Simulation summary

cubic strontium tin oxide by GW (G0W0 from PBE) -> calculated band gap 3.15 eV [expt.: SrSnO3 (Pnma): optical gap = 4.1 eV (roughly, an indirect gap, at an unstated temperature)]
monoclinic ordered LiTa0.5Nb0.5O3 in C2, +1% uniaxial strain along [001] by DFT (PBE) -> calculated band gap 3.80 eV
rhombohedral Y2O3 (yttrium(III) oxide) in R-3c, on the lattice of In2O3 by HSE06@PBE -> calculated band gap 6.39 eV [expt.: unstrained Y2O3 (Ia-3): band gap = 5.6 eV (approximate value)]
CuAu-ordered GaAlAs2 in P-4m2 by PBE+D3(BJ) -> calculated band gap 0.85 eV
tetragonal Al2BaO12Pb3Ta2 in I4mm by DFT (PBEsol) -> calculated band gap 1.64 eV
hexagonal MoSSe in P-6m2, +2.25% shear strain between [1-100] and [0001] by hybrid DFT (HSE06) -> calculated band gap 1.09 eV [expt.: MoSSe (P3m1): optical gap = 1.78 eV (film, 1 layer, 0 K, photoluminescence of the neutral exciton)]
trigonal antimony(III) iodide, +0.5% biaxial strain in the (0001) plane by PBE+D3(BJ) -> calculated band gap 2.00 eV [expt.: unstrained SbI3 (R-3): band gap = 2.3 eV]
orthorhombic AuClTe2 in Cmcm, -0.5% uniaxial strain along [100] by DFT (PBE) -> calculated band gap 0.00 eV
HgCl2 in I-42d by DFT (r2SCAN) -> calculated band gap 2.50 eV [expt.: HgCl2 (Pnma): band gap = 4.4 eV]
rhombohedral ordered In0.5Ga1.5O3 in R-3, R-3 order with 12% unlike pairs by DFT (r2SCAN) -> calculated band gap 2.79 eV [expt.: In0.5Ga1.5O3 (alloy): band gap = 4.55 eV (PLD film)]
rhombohedral ordered In0.5Al0.5Sb0.5As0.5 in R3m by DFT (PBE) (remark: doubtful: the gap is so narrow that the bands may be crossed or inverted) -> calculated band gap 0.09 eV
CoNi2Cu2 in R3m, at 5 GPa by DFT (LDA) -> calculated band gap 0.00 eV